Simulation summary

[DFT (LDA)] trigonal LuInN2 in P3m1, #156: bulk modulus = 133 GPa
[PBE+D3(BJ)] trigonal Bi3Te2S in P-3m1, #164: volume = 31.3 Å³ per atom
[HSE06@PBE] hexagonal ordered Si0.5Sn0.5 in P6_3mc, #186: calculated smallest direct gap = 0.689 eV
[MS2] zinc-blende gallium nitride: mean electron mass = 0.13 electron masses [experimental value: electron mass = 0.15 m_e (zincblende, band edge)]
[DFT (PBEsol)] orthorhombic YB3O6 (yttrium metaborate) in Ibam, #72, -2.4% biaxial strain in the (100) plane: volume = 9.4 Å³ per atom
[DFT (PBE)] L10 NiZn in P4/mmm, +3% biaxial strain in the (001) plane (remark: without LO-TO splitting): top optical phonon = 239 cm⁻¹
[DFT (PBEsol)] trigonal ordered ZnS0.75Se0.25 in P3m1, #156: volume = 20.0 Å³ per atom
[PET-OMat-S (machine-learned potential)] orthorhombic Mn2CoNi5 in Pmmm, #47: volume = 11.2 Å³ per atom
[optB88-vdW] SnSSe in P63mc: density of states within about 0.2 eV of the Fermi level = 0.450 states/eV per atom
[PET-OMat-S (machine-learned potential)] orthorhombic magnesium silicon nitride in Pna2_1, #33: volume = 10.9 Å³ per atom
[DFT (PBEsol)] monoclinic ordered TiSi0.625Ge0.375 in P2/m, #10, +1.5% biaxial strain in the (001) plane: density of states within about 0.4 eV of the Fermi level = 0.584 states/eV per atom, mean in-plane stress, positive in tension = 2.107 GPa
[r2SCAN+rVV10] trigonal Hf2SSeTe2 in P3m1, #156 (remark: doubtful): density of states within about 0.2 eV of the Fermi level = 0.274 states/eV per atom
[PBE+D3(BJ)] Sb2Te3 (antimony telluride), free-standing 2D crystal: ionization potential = 4.91 eV
[DFT (PBEsol)] rock-salt VC in Fm-3m: volume = 8.8 Å³ per atom [experimental value: volume = 9.14 Å³/atom (diffraction)]
[DFT (PBEsol)] trigonal TiAgAl in P3m1, #156: shear modulus (Hill average) = 36.77 GPa, Young's modulus (Hill average) = 99.55 GPa, elastic constant C11 = 166.5 GPa, elastic constant C12 = 100.4 GPa, elastic constant C13 = 67.29 GPa, elastic constant C33 = 217.1 GPa
[MACE-MPA-0 (machine-learned potential)] Y2TaNbO8 in C2 (remark: without LO-TO splitting): top optical phonon = 775 cm⁻¹
[rev-vdW-DF2] hexagonal MoVTe4 in P-6m2, #187, +1.5% biaxial strain in the (0001) plane: volume = 25.6 Å³ per atom
[SevenNet-0 (machine-learned potential)] Li4Ag2ZnGe in R3m: volume = 15.8 Å³ per atom
[DFT (PBEsol)] rhombohedral RbTe2Se6 in R-3m, #166: volume = 33.8 Å³ per atom
[PET-MAD-S 1.6 (machine-learned potential)] hexagonal ordered Ta0.5Nb0.5C in P-6m2, #187: elastic constant C44 = 32.50 GPa
[PBE+D3(BJ)] InVTe3 in P3m1, +2% biaxial strain in the (0001) plane: net moment = 0.40 μB per atom
[DFT (PBE)] In3NPAs in P3m1, +1.5% biaxial strain in the (0001) plane: lattice constant a = 4.105 Å, lattice constant c = 9.976 Å, density = 5.297 g/cm³, mean distance to the nearest neighbour = 2.419 Å, shortest distance from In to its first shell of neighbours = 2.190 Å, longest distance from In to its first shell of neighbours = 2.680 Å
[PBE+D3(BJ)] orthorhombic SiP2 in Pbam, +1.5% shear strain between [010] and [001]: mean electron mass = 0.30 electron masses
[PET-OMAD-S (machine-learned potential)] wurtzite Si0.5Ge0.5, +1.2% biaxial strain in the (11-20) plane: lowest optical phonon at the zone centre (negative if imaginary) = 71.59 cm⁻¹